Calculated properties

crystal, space group, system, functional, remark, result, experimental value
β-Ti3Au, Pm-3n, +1% biaxial strain in the (001) plane, EAM (force field), -, E(ε) − E(0) 2.389 meV/atom; average in-plane stress (σxx + σyy)/2 (tensile > 0) 2.041 GPa, -
TiN, -, "+1% uniaxial strain along [001], other dimensions held", r2SCAN, -, lowest q = 0 optical phonon frequency ν_opt (minus sign if imaginary) 490.4 1/cm, -
W2NbCN2, Pm, -, PBEsol, -, ΔHf -0.52 eV/atom, -
Ti2PdZn, P4/mmm, -, PBEsol, -, K0 147 GPa, -
Lu2Ni3Si5, Ibam, -1% uniaxial strain along [010], PET-OMat-S (machine-learned potential), -, volume 14.6 A^3/atom, -
TiSiO4, P2_1, -, B3LYP, -, theoretical Eg 6.05 eV, -
M'-YTaO4, P2/c, -, RPBE, -, theoretical Eg 4.08 eV, "optical gap 5.1 eV (at an unstated temperature, from absorption and luminescence, on a powder)"
SiO2, Cmce, +1.5% uniaxial strain along [010], PBEsol, -, theoretical direct band gap 5.473 eV, "unstrained SiO2 (P42/mnm): optical gap 8.75 eV (single crystal, 290 K, optical absorption threshold)"
rhombohedral LiNbO3, R3c, -2.4% biaxial strain in the (11-20) plane, PBE, -, volume 10.5 A^3/atom, "unstrained LiNbO3 (R3c): volume 10.62 Å³/atom (300 K, diffraction)"
MoPtSi, I4mm, -, PET-OMAD-S (machine-learned potential), -, ΔHf -0.30 eV/atom, -
trigonal Te, -, +0.5% biaxial strain in the (10-10) plane, PBE+D3(BJ), -, volume 32.2 A^3/atom, unstrained Te (P3121): volume 33.99 Å³/atom (diffraction)
TaNb3S8, P2/m, -, GFN1-xTB (tight binding), doubtful: this method may have relaxed the cell to another structure than the given one, "near-Fermi-level density of states (DOS, window half-width ≈ 0.4 eV) 1.145 states/eV per atom", -
Nb5MoN6, P-6m2, -1.6% biaxial strain in the (0001) plane, PBEsol, -, strain along the (0001) plane normal 0.765 %, -
LaZn5, P6/mmm, -, LDA, doubtful: it includes the strain energy of another functional's geometry, ΔHf -0.31 eV/atom, "formation enthalpy -188.4 kJ/mol (powder, 298 K, solution calorimetry in liquid tin)"
ZrI4, P-43m, -, rev-vdW-DF2, -, cell length a 6.145 Å; calculated density 4.285 g/cm³; average nearest-neighbour interatomic distance 2.692 Å; shortest Zr nearest-neighbour distance 2.692 Å; maximum distance from Zr to its first-shell neighbors 2.692 Å, "ZrI4 (cubic, Pa-3): density 4.85 g/cm³"
In3NPAs, P3m1, -, PET-OMat-S (machine-learned potential), -, ΔHf 0.03 eV/atom, -
BaTiO2S, Pmm2, -1.6% biaxial strain in the (010) plane, PBEsol, -, volume 16.8 A^3/atom, -
KRuO4, I4_1/a, -, PBE, -, ΔHf -1.17 eV/atom, -
ordered Al0.75In0.25P, Amm2, +1.5% uniaxial strain along [100], PBE, -, E(ε) − E(0) 1.673 meV/atom; tension-positive uniaxial stress 1.628 GPa, -
Al6TeSe3S2, -, 2D slab, HSE06@PBE, doubtful, electron affinity (EA) 3.65 eV, -
Ga2AlN3, P6_3mc, -, PET-OMAD-S+D3(BJ) (machine-learned potential), -, energy per atom referenced to the P3m1-ordered phase with 33% unlike pairs 0.256 meV/atom, -
Fe3Co2Pt, P4/mmm, -, PET-OMat-S (machine-learned potential), -, lowest q = 0 optical phonon frequency ν_opt (minus sign if imaginary) 79.44 1/cm, -
Cu3VSe2S2, Cmm2, -2.4% biaxial strain in the (010) plane, r2SCAN, -, hole conductivity effective mass (directional harmonic mean) 0.604 mₑ; E(ε) − E(0) 7.062 meV/atom; average in-plane stress (σxx + σyy)/2 (tensile > 0) -2.263 GPa, -
ordered CdS0.5Se0.5, P3m1, P3m1 order with 33% unlike pairs, PBEsol, -, cell length a 4.216 Å; c-axis lattice parameter 20.65 Å; calculated density 5.264 g/cm³; average nearest-neighbour interatomic distance 2.561 Å, -
MgCdZn2S4, P3m1, -, GLLB-SC, -, average electron effective mass 0.21 mₑ, -
ZrRuN2, R-3m, +2% biaxial strain in the (0001) plane, PET-OMAD-S+D3(BJ) (machine-learned potential), without LO-TO splitting, highest phonon wavenumber at q = 0 (without LO–TO splitting) 589 1/cm, -
VW2NbS8, Pmm2, +2% uniaxial strain along [100], PBE+D3(BJ), -, volume 17.7 A^3/atom, -
ordered Na2Mg0.5Cd0.5, I422, -, PBEsol, -, "near-Fermi-level density of states (DOS, window half-width ≈ 0.2 eV) 0.465 states/eV per atom", -
TaNb2P3, Amm2, -, PET-OMat-S (machine-learned potential), -, volume 16.1 A^3/atom, -
hcp Au, -, +3.6% shear strain between [1-100] and [0001], PBE, -, lowest q = 0 optical phonon frequency ν_opt (minus sign if imaginary) 32.08 1/cm, -
ZrSi5C6, P3m1, -, PBE, -, average electron effective mass 0.33 mₑ, -
TiSe, P6_3/mmc, -, r2SCAN+rVV10, -, volume 17.0 A^3/atom, volume 17.06 Å³/atom (diffraction)